Simulation summary

At the DFT-HSE06 level, Ba₃TeS₂ in Immm shows a computed band gap of 2.48 eV.
At the r2SCAN+rVV10 level, AsSe in P3̄m1 shows a nearest neighbours (As–As) of 2.53 Å and a nearest neighbours (As–Se) of 2.61 Å.
At the DFT-r2SCAN level, the 119Sn Mössbauer spectrum of SrCaPd2Sn4 in Amm2 shows a mean isomer shift against CaSnO3 or SnO2 of 2.13 mm/s.
At the DFT-r2SCAN level, CrNi₅Pd₂ in I4/mmm shows a magnetic moment of 0.68 μB per atom.
According to r2SCAN+rVV10, Ba₂Cr₄GeSe₁₀ in P1̄ has an electron mass (at 15° from b) of 1.1 m_e and an electron mass (at 15° from a) of 2.0 m_e.
According to DFT-r2SCAN, Hf₂FeCu in Fm3̄m has a colour CIELAB (L*) of 75, a colour CIELAB (a*) of 1, a colour CIELAB (b*) of 5 and a colour CIELAB (C*) of 5.
According to r2SCAN shifted to the HSE06 gap, PtS₂ in Fd3̄m has a refractive index at long wavelengths of 3.24, an electronic permittivity of 10.5, a refractive index at 589 nm of 4.00, an onset of direct absorption at 1 per μm of 2.20 eV, a computed onset above band gap of 0.09 eV and an onset of direct absorption at 10 per μm of 2.45 eV.
According to DFT-r2SCAN, CaNiH₃ in Pm3̄m has a volume of 8.6 Å³ per atom. As measured, CaNiH3 (Pm-3m) has a volume of 8.96 Å³/atom (diffraction).
At the DFT-r2SCAN level, HfRuZn11 in C2/m shows a mean Bader basin volume (Hf) of 16.5 Å³, a mean Bader basin volume (Ru) of 17.9 Å³ and a mean Bader basin volume (Zn) of 14.1 Å³.
According to r2SCAN+U+rVV10, KTi₂Cl₆ in C2/m has a computed band gap of 0.57 eV.
According to r2SCAN+rVV10, Rb₄AgI₅ in I4 has a volume of 44.1 Å³ per atom.
According to DFT-r2SCAN, Y₂Au₂Ga₃ in C2/m has a resistivity times mean free path along worst axis of 24.4 ×10⁻¹⁶ Ω m².